γ-trisilicon tetranitride; DFT-r2SCAN; heat of formation -1.1 eV per atom [measured: formation enthalpy = -776 kJ/mol (powder, oxide melt drop solution calorimetry)]
HfGeO4 (hafnium germanate) (C2/m, no. 12); DFT-PBE (remark: doubtful: it includes the strain energy of another functional's geometry); heat of formation -2.5 eV per atom
In2GaP3 (Imm2, no. 44); PBE+D3(BJ) (remark: doubtful: it includes the strain energy of another functional's geometry); heat of formation -0.2 eV per atom
Sc4YN5 (R-3m); DFT-PBEsol; heat of formation -2.0 eV per atom
HgSiO3 (C2/m); DFT-PBEsol; heat of formation -1.7 eV per atom
SiC (Cm); DFT-PBEsol; heat of formation 0.6 eV per atom [measured: SiC (β, cubic, F-43m): formation enthalpy = -0.338 eV/atom (298 K)]
Pb2HfTiO6 (Fm-3m); SCAN; heat of formation -2.7 eV per atom
Sc2Ba2CuO6 (I4/mmm, no. 139); DFT-r2SCAN (remark: doubtful: it includes the strain energy of another functional's geometry); heat of formation -2.7 eV per atom
HfTaMoC3 (C2/m, no. 12); DFT-r2SCAN (remark: doubtful: it includes the strain energy of another functional's geometry); heat of formation -0.6 eV per atom
NbPO5 (niobyl phosphate) (P4/nmm, no. 129), starting from the P4/nmm structure; rSCAN (remark: doubtful: it includes the strain energy of another functional's geometry); heat of formation -2.8 eV per atom
In3AlB2N6 (Amm2, no. 38); rev-vdW-DF2; heat of formation 0.3 eV per atom
Ag3Pd3Sb2 (I-4m2, no. 119); DFT-PBEsol; heat of formation -0.2 eV per atom
In2GaN3 (I-4m2, no. 119); MACE-MPA-0 (machine-learned potential); heat of formation -0.1 eV per atom
GeC (germanium carbide) (P-6m2, no. 187); PET-MAD-S 1.6 (machine-learned potential) (remark: doubtful: it includes the strain energy of another functional's geometry); heat of formation 1.7 eV per atom
NbWSe2Te2 (P3m1); DFT (LDA) (remark: doubtful: it includes the strain energy of another functional's geometry); heat of formation -0.5 eV per atom
MnFeCr4S8 (F-43m); SevenNet-0 (machine-learned potential) (remark: not the ground state); heat of formation -0.7 eV per atom
Hf5NbN6 (P2/m, no. 10); PET-OMat-S (machine-learned potential); heat of formation -1.7 eV per atom
Ga4PSb3 (Amm2); DFT-PBE; heat of formation -0.2 eV per atom
Mg3Se2Te (P3m1, no. 156); PET-MAD-S 1.6 (machine-learned potential); heat of formation -1.3 eV per atom
Sb4S3Te3 (Immm, no. 71); DFT (LDA); heat of formation 0.0 eV per atom
Al5P2As2Sb (I-4m2, no. 119); r²SCAN+rVV10 (remark: doubtful: it includes the strain energy of another functional's geometry); heat of formation -0.5 eV per atom
In3ClBr2 (P-6m2, no. 187); PET-OMat-S (machine-learned potential); heat of formation -0.8 eV per atom
LiMgPdCd (F-43m, no. 216); DFT-PBE; heat of formation -0.5 eV per atom
Li2SbAsO6 (R-3, no. 148), R-3 site ordering, fraction of unlike pairs = 0%; SevenNet-l3i5 (machine-learned potential); heat of formation -1.6 eV per atom
CaMnF2I2 (R-3m, no. 166); DFT-PBE; heat of formation -1.6 eV per atom
TaNbC2 (Imm2, no. 44); DFT-PBE (remark: doubtful: it includes the strain energy of another functional's geometry); heat of formation -0.2 eV per atom
BiSbTe3, two-dimensional crystal; MS2 (remark: doubtful: it includes the strain energy of another functional's geometry); heat of formation -0.1 eV per atom
HfZrGe2O8 (C2/m, no. 12); DFT-PBEsol; heat of formation -2.4 eV per atom
GaIn2SbAs2 (I-4m2, no. 119); PBE+D3(BJ); heat of formation -0.1 eV per atom
SrO (P63/mmc), started as P63/mmc; DFT-PBEsol; heat of formation -2.8 eV per atom [measured: SrO (NaCl type, Fm-3m): formation enthalpy = -592 kJ/mol, or -3.068 eV/atom (298 K)]
CdSiP2 (cadmium silicon diphosphide) (R3m, no. 160); PET-MAD-S 1.6 (machine-learned potential) (remark: doubtful: it includes the strain energy of another functional's geometry); heat of formation -0.1 eV per atom [measured: CdSiP2 (I-42d): formation enthalpy = -108.8 kJ/mol]
Si4C3Ge (P3m1, no. 156); rev-vdW-DF2; heat of formation 0.0 eV per atom